Computed values

Experimentally, Ca3Ga3TaSi2O14 (P321) has a volume of 12.35 Å³/atom (diffraction). r2SCANh predicts that trigonal Ca3Ga3TaSi2O14 (P321) has a volume of 12.2 Å³ per atom.